Computed values

With CHGNet 0.3.0 (machine-learned potential), we obtain for LaCoAl₄ (Pmma) ([001] axis strained uniaxially by -2.4%) an atomic volume of 18.2 Å³/atom. When unstrained LaCoAl4 (Pmma) is measured, the volume is 18.40 Å³/atom (diffraction).

With PBE0, we obtain for Ca5Ga2As6 (Pbam) a calculated minimum direct energy gap of 1.477 eV.

With PBEsol, we obtain for Y₂InGa₃N₆ (P31m) (-1% biaxial strain parallel to (0001)) a strain energy of 1.915 meV atom⁻¹ and an average in-plane normal stress (+ tensile, − compressive) of -2.097 GPa.

With r2SCAN, we obtain for BaFe₂P₂O₈ (P1̄) ([010] axis strained uniaxially by +2.4%) a longest Ba bond length in the first coordination shell of 3.584 angstrom and an avg. transverse strain ε_T of -1.147 %.